Formula  Symmetry  Case  experiment  Functional  Result
P4Sr3  Fdd2  -  volume = 25.90 Å³/atom (diffraction)  HSE06 hybrid DFT  cell volume per atom 26.0 Å³ per atom
Cu2HgSiTe3S  Cm  -  -  HSE06 hybrid DFT  net magnetic moment μ 0.00 μ_B/atom
MoTa2  I4/mmm  -  -  r2SCAN meta-GGA  theoretical electronic band gap 0.00 eV
ordered ZnSe0.8S0.2  P3m1  -  -  r2SCAN+rVV10  net magnetic moment μ 0.00 μ_B/atom
CaLiPd  Pnma  -  -  r2SCAN meta-GGA  mass density 4.07 g cm⁻³; ΔE vs. competing phases 23 meV atom⁻¹; cohesive energy 3.06 eV/atom; electronic DOS g(EF) 0.36 per eV per atom
AgCuSe2  C2/m  -  -  r2SCAN+rVV10  net magnetic moment μ 0.00 μ_B/atom
BaMgPb  P4/nmm  -  -  r2SCAN meta-GGA  cell volume per atom 34.1 Å³ per atom
Mo6Fe6C  Fd-3m  -  -  r2SCAN meta-GGA  bulk modulus B0 230 GPa
HgIn4Te3  I4/mcm  -  -  r2SCAN+rVV10, with independent particles  film extinction coefficient at 365 nm 3.58; optical constant n of the film at a wavelength of 365 nm 1.92
Ni3Si4  R-3m  -  -  r2SCAN meta-GGA  G-modulus 69 GPa; E 183 GPa
chalcopyrite CuGaS2  I-42d  temperature: 600, bands: hse06, carriers: electrons, doping: 19  -  phonons at Γ and the response to a field (r2SCAN+rVV10)  static dielectric constant used in AMSET 9.6; effective polar phonon energy 41 meV
AlMn2Si2  C2/m  -  -  r2SCAN meta-GGA  R(58.4 nm) from TDDFT 14.4 %; R(30.4 nm) from TDDFT 0.32 %; absorption length at 58.4 nm (TDDFT) 17.9 nm; absorption length at 30.4 nm (TDDFT) 48.2 nm